DFT results

According to r2SCAN+rVV10, monoclinic SnF2 has a volume of 17 Å³ per atom. In experiments on it, the volume is 17.76 Å³/atom (diffraction).
At the r2SCAN+D4 level, triclinic Te3SeO8 in P-1 shows a volume of 15 Å³ per atom. Experiment gives it a volume of 14.64 Å³/atom (diffraction).
At the vdW-DF-cx level, trigonal Sr2Bi2Te5 in P-3m1 shows a volume of 35 Å³ per atom.
According to HSEsol, tetragonal rutile SnO2 has a volume of 12 Å³ per atom. Experiment gives it a volume of 11.91 Å³/atom (diffraction).
According to r2SCAN, Ba3Nb2O8 in C2/c (no spin) has a volume of 17 Å³ per atom. In experiments on Ba3Nb2O8 (R-3m), the volume is 17.29 Å³/atom (diffraction).
According to r2SCAN, rhombohedral Y3Sc2Zr3N8 in R-3m has a volume of 13 Å³ per atom.
At the r2SCAN level, orthorhombic K2Hg3Ge2S8 in Aea2 shows a volume of 27 Å³ per atom. When K2Hg3Ge2S8 (Aea2) is measured, the volume is 25.17 Å³/atom (293 K, diffraction).
At the r2SCANh level, triclinic NaAg7Al8O16 in P1 shows a volume of 13 Å³ per atom.
At the revTPSS level, BaMg2 in P63/mmc shows a volume of 33 Å³ per atom. Measurements on BaMg2 (P63/mmc) find a volume of 34.16 Å³/atom (diffraction).
According to r2SCANh, orthorhombic VCr11Si24 in F222 has a volume of 12 Å³ per atom.
At the r2SCAN level, antiperovskite Sc3InB shows a volume of 21 Å³ per atom. Measurements on it find a volume of 18.96 Å³/atom (diffraction).
At the r2SCAN level, monoclinic Fe2CoGa4 in C2/m shows a volume of 14 Å³ per atom.
At the HSE06 level, monoclinic AgZn2O(BO3) in P21/c shows a volume of 14 Å³ per atom.
At the rev-vdW-DF2 level, orthorhombic CdSbI in Cmcm shows a volume of 39 Å³ per atom.
According to r2SCAN, hexagonal Ti16ReC8As7 in P-6m2 has a volume of 13 Å³ per atom.
At the r2SCAN level, gamma-MoC shows a volume of 10 Å³ per atom.
According to r2SCAN+rVV10, Mg4Te3S in I-42m has a volume of 30 Å³ per atom.
According to r2SCAN, monoclinic Cs2Cu2ThS4 in C2/m has a volume of 26 Å³ per atom.
According to r2SCANh, Cu2NiSiO5 in C2/m has a volume of 11 Å³ per atom.
According to r2SCAN, orthorhombic CsErZnTe3 in Cmcm has a volume of 36 Å³ per atom. In the lab, CsErZnTe3 (Cmcm) shows a volume of 35.01 Å³/atom (153 K, diffraction).
At the r2SCAN level, Zr3TaN2 in P21/m shows a volume of 15 Å³ per atom.
At the HSE06 level, orthorhombic SrZn2O3 in Cmc21 shows a volume of 14 Å³ per atom.
According to r2SCAN+U, tetragonal Pb2HfTiO6 in I4mm has a volume of 13 Å³ per atom.
According to r2SCAN, orthorhombic LiPd3Si2 in Imm2 has a volume of 16 Å³ per atom.